According to DFT (PBEsol), GaIn5P3As3 [P3m1] has a G_VRH of 29.96 GPa, a modulus of elasticity (Hill average) of 77.34 GPa, an elastic constant C11 of 104.2 GPa, an elastic constant C12 of 45.63 GPa, an elastic constant C13 of 32.72 GPa and an elastic constant C33 of 123.7 GPa.

According to DFT-LDA, layered lithium niobite has a volume per atom of 9.2 Å³ per atom. As measured, LiNbO2 (P63/mmc) has a volume of 9.66 Å³/atom (diffraction).